Simulation summary

SevenNet-0+D3(BJ) (machine-learned potential) run on krypton (P63/mmc, #194), [1-100] axis strained uniaxially by +1% finished: volume = 52 Å³/atom
hybrid DFT (HSE06) run on Al7As3Sb4 (R3, #146), fixed Ga7As3Sb4 cell finished: calculated smallest direct gap = 2.363 eV
B1WC run on HgMg5S4Se2 (P3m1, #156), biaxially strained by -4.5% in the (11-20) plane, cell otherwise fixed finished: onset of strong absorption (10 per μm) = 4.346 eV, reflectance at 589 nm = 14.96 %, refractive index at 589 nm = 2.261, extinction coefficient at 589 nm = 0.000, refractive index at 193 nm = 2.933, extinction coefficient at 193 nm = 0.740
WC run on Al6WTi (C2/m, #12) finished: calculated band gap = 0.0 eV
hybrid DFT (HSE06) run on NiWSb2 (P63/mmc) finished: density of states within about 0.2 eV of the Fermi level = 0.267 states/eV per atom
DFT (PBEsol) run on MoRuN2 (R-3m, #166) finished: energy of formation = 0.1 eV/atom
PET-MAD-S 1.6 (machine-learned potential) run on MoZr2Mg (P4/mmm, #123) (remark: without LO-TO splitting) finished: top optical phonon = 227 cm-1
r2SCAN+SOC run on magnesium telluride (P42/mnm, #136), [100] axis strained uniaxially by +0.5% finished: energy relative to the unstrained cell = -0.034 meV/atom, uniaxial stress, positive in tension = 0.002 GPa
hybrid DFT (HSE06) run on Al3Ga4N4P3 (Imm2) finished: calculated smallest direct gap = 0.836 eV
DFT (PBEsol) run on C49 zirconium disilicide, at 10 GPa finished: volume = 15 Å³/atom; vs experimental value: ZrSi2 (Cmcm) at ambient pressure: volume 16.79 Å³/atom (diffraction)
hybrid DFT (HSE06) run on Ba2SnTe3 (C2/c) finished: energy of formation = -1.4 eV/atom
DFT (PBEsol) run on Pd6NiBi (P4/mmm), +1% uniaxial strain along [001] finished: volume = 15 Å³/atom
hybrid DFT (HSE06) run on CdCu2SiSe2Te2 (Fmm2, #42), under biaxial strain of -0.75% in the (100) plane finished: longest distance from Cu to its first shell of neighbours = 2.572 Å, strain normal to the (100) plane = 0.701 %
HISS run on C6H4F8N2O6 (P-1, #2) finished: calculated band gap = 7.3 eV
r2SCAN+rVV10 run on AlCr3N2 (P63/mmc, #194), fixed Ti3AlN2 cell finished: density of states within about 0.4 eV of the Fermi level = 0.429 states/eV per atom, spin polarisation near the Fermi level = 22.35 %, largest spin moment on one atom = 2.689 μB
DFT (r2SCAN) run on Rb2Sb2OSe3 (P1) finished: elastic Debye temperature = 122.2 K
DFT (PBEsol) run on Tl2Te5 (C2/m, #12) finished: energy of formation = -0.1 eV/atom
rSCAN run on NbNO5 (P4/nmm, #129) finished: mean electron mass = 0.82 m_e
DFT (r2SCAN) run on InAg5F8 (C2/m, #12) finished: energy of formation = -1.6 eV/atom
DFT-LDA run on Nb3TeCl7 (P3m1, #156) (remark: doubtful: it includes the strain energy of another functional's geometry) finished: energy of formation = -1.5 eV/atom
LAK run on Rb4CdAs2 (R-3m) finished: mean electron mass = 0.26 m_e
hybrid DFT (HSE06) run on PdCo3 (P-6m2, #187), FM state finished: calculated band gap = 0.0 eV
DFT (r2SCAN) run on PtPd3Y4 (P4/mmm, #123) finished: density of states within about 0.2 eV of the Fermi level = 0.554 states/eV per atom
MACE-MPA-0 (machine-learned potential) run on Al6Ag5 (Immm, #71) (remark: doubtful: it relaxed to a cell whose proportions differ from the given one's by over 8%) finished: shear modulus (Hill average) = 14.97 GPa, Young's modulus (Hill average) = 42.12 GPa, Poisson's ratio (Hill average) = 0.407, longitudinal speed of sound in a polycrystal = 3.965 km/s, transverse speed of sound in a polycrystal = 1.568 km/s, elastic Debye temperature = 204.2 K